Calculated properties

Task: estimate the MACE-MPA-0 (machine-learned potential) result for Ag$_{2}$Ni$_{3}$Sn$_{2}$ (C2/m) (-2.4% biaxial strain in the (001) plane).
Answer: E(ε) − E(0) 4.346 meV/atom and mean in-plane normal stress in the tension-positive convention -1.504 GPa

Task: estimate the GLLB-SC result for Mg3CdO4 (Pm-3m) (+2% biaxial strain in the (110) plane).
Answer: calculated minimum direct band gap 4.441 eV

Task: estimate the r2SCAN meta-GGA result for SnPtS$_{2}$Se$_{2}$ (P3m1) (remark: doubtful: it includes the strain energy of another functional's geometry).
Answer: enthalpy of formation -0.4 eV per atom

Task: estimate the PET-MAD-S 1.6 (machine-learned potential) result for YSc2GaN4 (P4/mmm) (-1.5% biaxial strain in the (001) plane).
Answer: cell volume per atom 12 Å³/atom

Task: estimate the DFT (PBE) result for NiSi2 (Fm-3m) (at 16 GPa).
Answer: electronic DOS in a window of about ±0.2 eV centered on the Fermi energy 0.287 states/eV per atom, average v$_{F}$ 6.224 10⁵ m/s, Drude ħω_p (rms average over x, y and z) 5.368 eV and mean ρ$_{0}$ × λ over crystal directions 13.22 10⁻¹⁶ Ω m²
In experiments on NiSi2 (Fm-3m) at ambient pressure, the plasma energy is 4.6 eV.

Task: estimate the HSE06@PBE result for bismuth antimonate (BiSbO$_{4}$) (P2$_{1}$/c) (-1.5% biaxial strain in the (001) plane).
Answer: calculated energy band gap 2.6 eV

Q: What does GW (G0W0 from PBE) give for HfSSe (C2/m) (+1.5% shear strain between [010] and [001])?
A: The calculated minimum direct band gap is 1.156 eV.

Q: What does WC give for GaAlPAs (Pmm2) (-2.4% uniaxial strain along [010])?
A: The calculated energy band gap is 0.9 eV.

Q: What does r2SCAN meta-GGA give for Mg3NiO4 (Pm-3m)?
A: The cell volume per atom is 9 Å³/atom.

Q: What does r2SCAN meta-GGA give for 6H-carborundum (P6$_{3}$mc) (started as P63mc (form 1))?
A: The calculated density is 3.225 g/cc, the ⟨d$_{NN}$⟩ is 1.885 Å, the unit-cell edge length a is 3.078 Å, the cell length c is 15.10 Å and the d$_{min}$(Si–any atom) is 1.884 Å.
In the lab, it shows a density of 3.21 g/cm³ (6H) and a = 3.08, c = 15.12 Å (6H, 298 K).

Q: What does AM05 give for MgZnO2 (P3m1) (-3.6% biaxial strain in the (0001) plane, other dimensions held)?
A: The m$_{h}$* (harmonic average over directions) is 0.865 m0, the E(ε) − E(0) is 32.02 meV/atom and the mean in-plane normal stress in the tension-positive convention is -12.37 GPa.

Task: estimate the DFT (PBE) result for chalcopyrite silver thioaluminate (I-42d).
Answer: cell volume per atom 22 Å³/atom
Measurements on AgAlS2 (I-42d) find a volume of 20.80 Å³/atom (diffraction).

Task: estimate the PBE+U result for SrMnCr₄O₈ (Imm2).
Answer: cell volume per atom 13 Å³/atom

Q: What does DFT (PBE) give for InGa$_{2}$AlO$_{6}$ (Cm)?
A: The m$_{e}$* is 0.23 m0.

Q: What does HSE06@PBE give for a two-dimensional crystal of germanium(II) sulfide (GeS) (+1.2% biaxial strain in its plane)?
A: The calculated energy band gap is 2.1 eV.

Task: estimate the DFT (PBEsol) result for Sc$_{2}$InAl$_{3}$N$_{6}$ (Cm) (-4.5% biaxial strain in the (001) plane) (remark: doubtful).
Answer: m$_{h}$* (harmonic average over directions) 0.816 m0